V2Al5Zn in Cmmm by PBEsol+SOC => average DOS within approximately ±0.4 eV of the Fermi level 0.470 states/eV per atom
Ta4NiAl in I422 by PBEsol => elastic stiffness constant C33 296.3 GPa, elastic stiffness constant C44 32.03 GPa, unscreened plasma energy averaged over polarisation directions 3.228 eV, intraband plasma frequency ω_p (E ∥ ab) 3.170 eV, intraband plasma energy for polarisation parallel to the c axis 3.343 eV, orientationally averaged ρλ figure of merit 11.42 10⁻¹⁶ Ω m²
PdNi2Sn4 in R-3m by PBEsol => bulk modulus 113 GPa
Cu2ZnPbSe4 in I-4, at 6 GPa by r2SCAN => average DOS within approximately ±0.2 eV of the Fermi level 0.186 states/eV per atom
Ag9Au in P4/mmm by LDA (remark: doubtful) => average DOS within approximately ±0.2 eV of the Fermi level 0.243 states/eV per atom
Zr3PtNi2Zn3 in P-62m by HSE06 => calculated band gap 0.0 eV
Ba2AlNbO6 in Fm-3m by SOGGA => calculated direct gap E_g,dir 3.084 eV
wurtzite GaP in P63mc, +1% biaxial strain in the (11-20) plane by PBEsol => calculated direct gap E_g,dir 1.272 eV; vs lab value: GaP (P63mc): band gap 2.19 eV (nanostructure, film, 10 K, photoluminescence excitation)
Cd5S2Se3 in R3m, +1% biaxial strain in the (0001) plane, other dimensions held by r2SCAN+D4+SOC => calculated direct gap E_g,dir 0.923 eV
spinel MgSc2Se4 in Fd-3m by HSE06 => calculated band gap 2.0 eV; vs lab value: band gap 2.3 eV (powder, optical absorption)
GeIBr in C2/m by vdW-DF2 => lowest zone-centre optic mode frequency (negative when imaginary) 29.20 cm⁻¹
SrY2O4 in Cmcm by PBEsol => cell volume per atom 15 Å^3/atom; vs lab value: SrY2O4 (Pnma): volume 14.58 Å³/atom (diffraction)